## La2Rh2AlSi [P4mm]
DFT (PBEsol) results
volume: 21 Å³ per atom

## ZnTe
PBEsol+D3(BJ) results
volume: 27 Å³ per atom
lab value: volume = 28.08 Å³/atom (diffraction)

## cubic TaIrSi [#216]
DFT (PBEsol) results
volume: 17 Å³ per atom
lab value: TaIrSi (Pnma): volume = 14.64 Å³/atom (diffraction)

## B11 TiAu [P4/nmm]
DFT (PBEsol) results
volume: 16 Å³ per atom
lab value: TiAu (Pm-3m): volume = 17.23 Å³/atom (diffraction)

## tetragonal Y2Sc4In2PN [#139]
r2SCAN meta-GGA results
volume: 22 Å³ per atom

## monoclinic RbTlCuAuI4 [#5]
SevenNet-0 (machine-learned potential) results
volume: 44 Å³ per atom

## α-oxygen (O), at 1.5 GPa
HSE06+D3 results
volume: 16 Å³ per atom

## Au2AgGa2 [P-3m1]
HISS results
remark: doubtful: it relaxed to a cell whose proportions differ from the given one's by over 8%
volume: 19 Å³ per atom

## cubic Ba4Zr3PbO12 [#229]
HSE06 hybrid DFT results
volume: 15 Å³ per atom

## tetragonal KSr2Ca3 [#123]
PBEsol+D3(BJ) results
volume: 45 Å³ per atom

## CsK2TlCl4 [P2/m]
HSE06 hybrid DFT results
volume: 35 Å³ per atom

## rhombohedral LaHfP2 [#166]
PET-MAD-S 1.6 (machine-learned potential) results
volume: 22 Å³ per atom

## SrPtNi [Imma]
DFT (PBEsol) results
volume: 18 Å³ per atom

## tetragonal In3PSb2 [#119]
HSE06 hybrid DFT results
volume: 32 Å³ per atom

## LiNaAl2S4 [I-4]
optB86b-vdW results
volume: 21 Å³ per atom

## CsLiWO4 [I-4]
vdW-DF3-opt2 results
volume: 20 Å³ per atom

## tetragonal NaCa2AsO [#123]
mBEEF results
volume: 20 Å³ per atom

## tetragonal InAlTe2 [#140]
DFT (PBEsol) results
volume: 29 Å³ per atom

## orthorhombic AgCuGa2 [#25]
PET-OMAD-S (machine-learned potential) results
volume: 15 Å³ per atom

## tetragonal MoCu4Al3 [#123]
DFT-LDA results
volume: 13 Å³ per atom

## TiMoSi4C6 [Pmm2]
MACE-MPA-0 (machine-learned potential) results
volume: 11 Å³ per atom

## rhombohedral BaBi2ZrO6 [#148]
PET-OMat-S (machine-learned potential) results
volume: 18 Å³ per atom

## rhombohedral LaNiCuGa [#160], +1.5% uniaxial strain along [1-100]
r2SCAN meta-GGA results
volume: 19 Å³ per atom

## monoclinic Sr2CaSSe2 [#15]
r2SCAN meta-GGA results
volume: 28 Å³ per atom